Simulation summary

* Cu3AgO2 in No. 64: DFT (LDA) energy of formation -0.42 eV/atom
* Ga3TeSe2 in No. 8, two-dimensional crystal, 1L: PBE+D3(BJ) energy of formation -0.41 eV/atom
* AgTi in No. 129: DFT-PBE (remark: doubtful: it includes the strain energy of another functional's geometry) energy of formation -0.02 eV/atom; vs observed: formation enthalpy -3.199 kJ/mol, or -0.01658 eV/atom (powder, direct synthesis calorimetry)
* BiSbS3 in No. 12: PET-OMAD-S+D3(BJ) (machine-learned potential) energy of formation -0.44 eV/atom
* Hf2SnSiO8 in Pmm2: SevenNet-l3i5 (machine-learned potential) energy of formation -2.65 eV/atom
* rock-salt InP: DFT-PBEsol energy of formation -0.04 eV/atom; vs observed: InP (F-43m): formation enthalpy -75 kJ/mol (298 K, thermochemical tables)
* antifluorite SnMg2 in No. 225: WC (remark: doubtful: it includes the strain energy of another functional's geometry) energy of formation -0.24 eV/atom; vs observed: formation enthalpy -74 kJ/mol (fluorite type, from Mg and grey Sn)
* LaCI in No. 12, two-dimensional crystal, 1L: PBE+D3(BJ) energy of formation -1.06 eV/atom
* SiGe7 in No. 215: DFT (LDA) energy of formation 0.01 eV/atom
* LiZnP in F-43m: r²SCAN+D3(BJ) energy of formation -0.67 eV/atom
* Cr2Ti3N5 in No. 12: DFT-PBEsol energy of formation -1.38 eV/atom
* Cd2AsCl in No. 156: DFT-PBE energy of formation -0.41 eV/atom